Formula  Symmetry  Case  measured  Method  Remark  Result
SrCuGa  P4/nmm, No. 129  constrained to the SrRhGa lattice  -  DFT-HSE06  -  average DOS within approximately ±0.2 eV of the Fermi level 0.523 states/eV per atom
Pb2SnSTe2  P3m1  +1.6% biaxial strain in the (0001) plane  -  r²SCAN+rVV10  -  strain energy E_s 3.384 meV/atom; avg. in-plane stress (+ = tension) 1.093 GPa
CuAgMnSiTe4  I-4, No. 82  -  -  DFT-PBEsol  -  average DOS within approximately ±0.2 eV of the Fermi level 0.132 states/eV per atom; spin polarization P close to the Fermi level -6.26 %; largest atomic spin magnetic moment 4.199 Bohr magnetons
RbAg2AuS2  C2/m, No. 12  -  -  BLYP  -  average volume per atom 31 Å^3/atom
C2H3AuClN  P21/m, No. 11  -  -  DFT (LDA)  -  formation energy from the elements -0.1 eV atom⁻¹
LiFeSn2O6  R3, No. 146  -  -  DFT-PBEsol  not the ground state  average volume per atom 11 Å^3/atom
La2InGe  P4/mmm  -  -  WC  -  average volume per atom 27 Å^3/atom
BaSr2Ca3  P4/mmm, No. 123  -  -  DFT-HSE06  -  average DOS within approximately ±0.2 eV of the Fermi level 1.128 states/eV per atom
KHfF5  Immm, No. 71  -  -  DFT-HSE06  -  computed lowest direct band-gap energy E_dir 8.973 eV
SrZn2GaSi  I4mm, No. 107  -  -  DFT-PBEsol  -  average DOS within approximately ±0.2 eV of the Fermi level 0.239 states/eV per atom
SrCdOSe  P63mc, No. 186  -  -  DFT-PBEsol  -  static dielectric constant κ 12
SrAl2S4  I422, No. 97  constrained to the BaAl2S4 lattice  -  DFT-HSE06  -  softest optical mode frequency at q = 0 (negative if unstable) 43.47 cm-1
Sr5OSe4  I4/mmm  at 1 GPa  -  DFT-PBEsol  without LO-TO splitting  highest Γ-point phonon frequency 329 cm-1
MoV  Pm-3m, No. 221  -  -  vdW-DF2  -  average volume per atom 15 Å^3/atom
ordered Si0.5Sn0.5  P-6m2, No. 187  +2% (0001) biaxial strain  -  WC  -  strain energy E_s 9.021 meV/atom; avg. in-plane stress (+ = tension) 2.608 GPa
P  R-3m, No. 166  pressurized to 4 GPa  P (orthorhombic A17 black phosphorus, Cmce) at ambient pressure: highest zone-centre phonon = 467 cm⁻¹ (Raman)  rVV10  without LO-TO splitting  highest Γ-point phonon frequency 579 cm-1
LiNaHgF6  P312, No. 149  -  -  SevenNet-0 (machine-learned potential)  doubtful: it relaxed to a cell whose proportions differ from the given one's by over 8%  polycrystalline shear modulus in the Voigt-Reuss-Hill approximation 8.32 GPa; Hill-averaged Young's modulus 23.04 GPa; C11 53.65 GPa; C12 31.07 GPa; C13 22.77 GPa; C33 43.32 GPa
Nb2Ge3  I4/mmm, No. 139  -  -  PET-OMat-S (machine-learned potential)  -  polycrystalline shear modulus in the Voigt-Reuss-Hill approximation 60.75 GPa; Hill-averaged Young's modulus 158.1 GPa; C11 178.6 GPa; C12 101.5 GPa; C13 102.2 GPa; C33 235.2 GPa
InGa2BSb4  R3m, No. 160  -  -  DFT-PBEsol  -  bulk modulus B_0 55 GPa
LaGa6Pd  P4/mmm, No. 123  -  -  r²SCAN+SOC  -  formation energy from the elements -0.6 eV atom⁻¹
BaGa2Te4  P4/nbm, No. 125  constrained to the BaIn2Te4 lattice  -  DFT-HSE06  -  computed lowest direct band-gap energy E_dir 1.398 eV
B5P2As2Sb  R3m, No. 160  -  -  MACE-MPA-0 (machine-learned potential)  -  softest optical mode frequency at q = 0 (negative if unstable) 66.57 cm-1
AlB3As4  R3m, No. 160  -  -  GFN1-xTB (tight binding)  -  average volume per atom 15 Å^3/atom
hexagonal Gd2O3  P-3m1  +3.38% shear strain between [1-100] and [0001]  -  DFT-HSE06  -  softest optical mode frequency at q = 0 (negative if unstable) 103.3 cm-1